DFT results

rock-salt MgS | DFT (LDA) (remark: without LO-TO splitting) | ω_max(Γ): 254 cm⁻¹ [observed: highest zone-centre phonon = 240 cm⁻¹ (infrared spectroscopy)]
GaAl2Sb2As (I-4m2) | DFT (r2SCAN) | theoretical direct band gap: 0.811 eV
NaSbF6 (Fm-3m), at 2.5 GPa | PBE0@PBE | theoretical direct band gap: 8.640 eV
zinc-blende BP (F-43m), at 10 GPa | DFT (PBE) | mean atomic volume: 11.3 Å3/atom [observed: BP (F-43m) at ambient pressure: volume = 11.77 Å³/atom (diffraction)]
Zr2Ga (I4/mcm) | DFT (PBE) | mean atomic volume: 20.5 Å3/atom [observed: volume = 20.39 Å³/atom (diffraction)]
CoRuAl2 (P4/mmm), 1 + 1 superlattice | DFT (PBEsol) | direction-averaged ρλ: 9.775 10⁻¹⁶ Ω m² | ρλ figure of merit for basal-plane transport: 9.436 10⁻¹⁶ Ω m² | out-of-plane (c-axis) ρλ product: 10.53 10⁻¹⁶ Ω m² | ν (Hill average): 0.258 | polycrystalline longitudinal sound velocity: 7.054 km/s | S-wave velocity of the polycrystalline material: 4.031 km/s
antiperovskite Sc3InN (Pm-3m) | DFT (PBE) | wavenumber of the lowest-lying optical phonon at the Brillouin zone centre (negative if imaginary): 146.6 cm⁻¹
MgCu2 (P6/mmm) | WC | mean atomic volume: 13.9 Å3/atom [observed: MgCu2 (Fd-3m): volume = 14.42 Å³/atom (diffraction)]
CaC2-type YC2, -2% uniaxial strain along [001] | PET-OMat-S (machine-learned potential) | strain energy: 8.029 meV atom⁻¹ | uniaxial stress σ (positive in tension): -9.840 GPa
ordered ZnS0.5Se0.5 (P3m1), -1% biaxial strain in the (0001) plane | Stillinger-Weber (force field) | strain energy: 1.857 meV atom⁻¹ | average in-plane stress (tensile positive): -1.448 GPa
delafossite CuRhO2 (R-3m) | AM05 | theoretical E_gap: 0.63 eV [observed: optical gap = 1.9 eV (roughly, at an unstated temperature, by diffuse reflectance, on a powder)]
TiMo3 (Cmmm) | DFT (PBE) | wavenumber of the lowest-lying optical phonon at the Brillouin zone centre (negative if imaginary): 104.9 cm⁻¹
AlBAs2 (R3m), at 15 GPa | PET-OMat-S (machine-learned potential) | mean atomic volume: 16.3 Å3/atom
dhcp Ag, -3% biaxial strain in the (0001) plane | PET-OMat-S (machine-learned potential) | strain energy: 17.01 meV atom⁻¹ | average in-plane stress (tensile positive): -5.545 GPa
Al3Ag (P4/mmm) | DFT (PBEsol) | bulk modulus K: 93 GPa
TiWGe (R3m) | DFT (r2SCAN) | ρ_calc: 10.54 g cm⁻³ | average nearest-neighbor distance: 2.755 Å | lattice parameter a: 2.845 Å | lattice constant c: 20.52 Å | ⟨dNN⟩ (Ge site, 6-fold coordination): 2.756 Å